Simulation summary

1. CsCl-type TmCd [Pm-3m]: r²SCAN+D4 lattice parameter a 3.657 Å; vs measured: a = 3.66 Å
2. BaKB5O9 [P21/c]: LAK lattice parameter a 6.708 Å, b lattice parameter 14.520 Å, c-axis lattice parameter 8.445 Å, lattice parameter β 104.54 deg
3. hexagonal InSc3: r²SCANh volume 23.1 Å^3/atom; vs measured: volume 23.13 Å³/atom (diffraction)
4. IrAs3 [Im-3]: BEEF-vdW lattice parameter a 8.628 Å; vs measured: a = 8.467 Å (skutterudite, 298 K)
5. wurtz-stannite CdLi2GeS4: GGA-PBEsol lattice parameter a 7.710 Å, b lattice parameter 6.821 Å, c-axis lattice parameter 6.362 Å; vs measured: a = 7.737, b = 6.85, c = 6.369 Å (single crystal, 295 K, single-crystal X-ray diffraction, on the paper's own axes)
6. NbSe3 [P21/m]: RPBE (remark: it relaxed far from the starting structure) volume 28.0 Å^3/atom; vs measured: volume 21.30 Å³/atom (diffraction)
7. MnP-type PdGe: HSE formation enthalpy -0.54 eV per atom
8. hexagonal Laves phase Mg2Ca: vdW-DF-cx lattice parameter a 6.226 Å, c-axis lattice parameter 10.002 Å; vs measured: a = 6.23 Å (hP12)
9. corundum-type Ta2Mg4O9: PBE+D3 (remark: the highest of several in any direction) LO phonon frequency at Γ 790 cm-1
10. fluorite-type In2Au: optB86b-vdW isotropic modulus of rigidity 18.4 GPa, isotropic Young's modulus 50.1 GPa, Poisson coefficient ν in the isotropic approximation 0.363, C11 83.6 GPa, C12 49.4 GPa, C13 49.4 GPa
11. B2 CoHf [Pm-3m]: GGA-PBEsol lattice parameter a 3.115 Å; vs measured: a = 3.164 Å (CsCl type)
12. ZnCs2Ge3S8 [P21/c]: r²SCAN (remark: it relaxed far from the starting structure) lattice parameter a 7.312 Å, b lattice parameter 17.076 Å, c-axis lattice parameter 15.636 Å, lattice parameter β 124.28 deg
13. alpha-SnS [Pnma]: HSE formation enthalpy -0.44 eV per atom; vs measured: formation enthalpy -100 kJ/mol (298 K)
14. calcite-type FeBO3 [R-3c]: HSEsol volume 8.7 Å^3/atom; vs measured: volume 8.95 Å³/atom (diffraction)
15. Sr(N3)2 [Fddd]: r²SCANh calculated E_g^dir 4.93 eV
16. SnMgSrSe4 [Fdd2]: GGA-PBE lattice parameter a 22.099 Å, b lattice parameter 22.329 Å, c-axis lattice parameter 13.545 Å; vs measured: a = 21.76, b = 21.858, c = 13.406 Å (293 K, diffraction, on the paper's own axes)